[DFT (r2SCAN)] orthorhombic AlCaBa₂Ge₂ (Ibam): V/N = 30.4 Å3/atom
[DFT (r2SCAN)] tetragonal FrHF₂ (I4/mcm): V/N = 19.6 Å3/atom
[r2SCAN+U] CuMg6MnO8 (P4/mmm): V/N = 9.5 Å3/atom
[DFT (r2SCAN)] LaAg2Zn10 (Fmmm): V/N = 16.5 Å3/atom
[r2SCAN+rVV10] orthorhombic ScLuS₂Br₂ (Pmm2): V/N = 26.4 Å3/atom
[DFT (r2SCAN)] tetragonal GaZn₂RuSr (P4/mmm): V/N = 22.0 Å3/atom
[DFT (r2SCAN)] monoclinic Mo₃Ta₄ (C2/m): V/N = 16.9 Å3/atom
[DFT (r2SCAN)] Li3Rh2NpSe6 (C2/m): V/N = 19.7 Å3/atom
[r2SCAN+U] monoclinic NaGeWO₅ (C2/c): V/N = 12.7 Å3/atom
[DFT (r2SCAN)] tetragonal NbZrN (P4/nmm): V/N = 14.5 Å3/atom
[DFT (r2SCAN)] Y3Ir2Ge3 (Cmcm): V/N = 20.1 Å3/atom
[DFT (r2SCAN)] Ca2AuZn5 (Cmcm): V/N = 19.6 Å3/atom
[DFT (r2SCAN)] hexagonal MnMg₁₄Y (P6̄m2): V/N = 23.0 Å3/atom
[DFT (r2SCAN)] orthorhombic Be₂Ir (Cmcm): V/N = 10.1 Å3/atom
[r2SCAN+U] monoclinic Ca₃Cu₃P₄O₁₆ (P2₁/c): V/N = 12.3 Å3/atom [measured: volume = 12.26 Å³/atom (diffraction)]
[r2SCAN+rVV10] K3CeSc3Se8 (R-3m): V/N = 27.9 Å3/atom
[r2SCAN+U+rVV10] triclinic MnTlGe₂Cl₈ (P1̄): V/N = 27.1 Å3/atom
[DFT (r2SCAN)] trigonal RhScSb₂ (P3̄m1): V/N = 22.2 Å3/atom
[DFT (r2SCAN)] CuPd2PtO6 (Cmmm): V/N = 11.0 Å3/atom
[DFT (r2SCAN)] orthorhombic titanium aluminide (Cmcm): V/N = 16.3 Å3/atom
[r2SCAN+rVV10] triclinic C₂₀H₂₄As₂Cl₂O₄S₄ (P1̄): V/N = 11.0 Å3/atom
[DFT (r2SCAN)] orthorhombic nickel trialuminide (Cmcm): V/N = 14.4 Å3/atom
[DFT (r2SCAN)] tetragonal ZnPt₃La₂P₄ (P4̄m2): V/N = 18.1 Å3/atom
[DFT (r2SCAN)] monoclinic strontium tantalum oxynitride (Pc): V/N = 13.2 Å3/atom